With DFT-PBE, we obtain for Ag$_3$Cu$_3$Sn$_2$ [R3m] a volume of 17 A^3/atom. Calculations on TaMoSe$_4$ [P2/m] with rev-vdW-DF2 yield a volume of 21 A^3/atom. Calculations on Y$_5$Ga$_2$N$_7$ [R3m] with DFT-PBEsol yield a volume of 16 A^3/atom. Measurements on NaWO3 (Pm-3m) find a volume of 11.50 Å³/atom (diffraction). Calculations on NaWO3 [Pm-3m] with PET-MAD-S 1.6 (machine-learned potential) yield a volume of 12 A^3/atom. As measured, unstrained AlBO3 (R-3c) has a volume of 7.91 Å³/atom (diffraction). Calculations on calcite-type AlBO3 [R-3c] (+1.5% biaxial strain in the (0001) plane) with vdW-DF-C09 yield a volume of 8 A^3/atom. When unstrained MnS2 (Pa-3) is measured, the volume is 18.76 Å³/atom (diffraction). Calculations on MnS$_2$ [Fd$\bar{3}$m] (uniaxial [111] strain of +0.75%) with DFT-PBEsol yield a volume of 17 A^3/atom. Calculations on NbMoS$_4$ [P$\bar{6}$m2] (pressure: 0.5 GPa) with rev-vdW-DF2 yield a volume of 18 A^3/atom. Measurements on PbSiO3 (P2/c) find a volume of 14.79 Å³/atom (diffraction). Calculations on PbSiO$_3$ [Pm$\bar{3}$m] with vdW-DF2 yield a volume of 11 A^3/atom. Calculations on Na$_3$VO$_4$ [I$\bar{4}$2m] with PET-MAD-S 1.6 (machine-learned potential) yield a volume of 15 A^3/atom. With DFT-r2SCAN, we obtain for CaCu$_2$S$_2$ [I4/mmm] a volume of 17 A^3/atom. Experiment gives unstrained SiO2 (P3221) a volume of 12.54 Å³/atom (diffraction). Calculations on SiO$_2$ [Ima2] (-1.6% isotropic strain within the (001) plane) with PET-MAD-S 1.6 (machine-learned potential) yield a volume of 17 A^3/atom. With DFT-r2SCAN, we obtain for Al$_2$AsSb [P$\bar{4}$m2] a volume of 26 A^3/atom. Calculations on LiLaVO4 [P4/nmm] (spins alternating (100) planes) with PBEsol+U yield a volume of 12 A^3/atom. Calculations on CdMnSeTe [Cm] (-1.5% uniaxial strain along [100]) with SevenNet-l3i5 (machine-learned potential) yield a volume of 31 A^3/atom. With DFT-PBEsol, we obtain for Pb$_2$SnTiO$_6$ [P4/mmm] a volume of 13 A^3/atom. Calculations on FeSbTe4 [P2/m] with rev-vdW-DF2 yield a volume of 27 A^3/atom.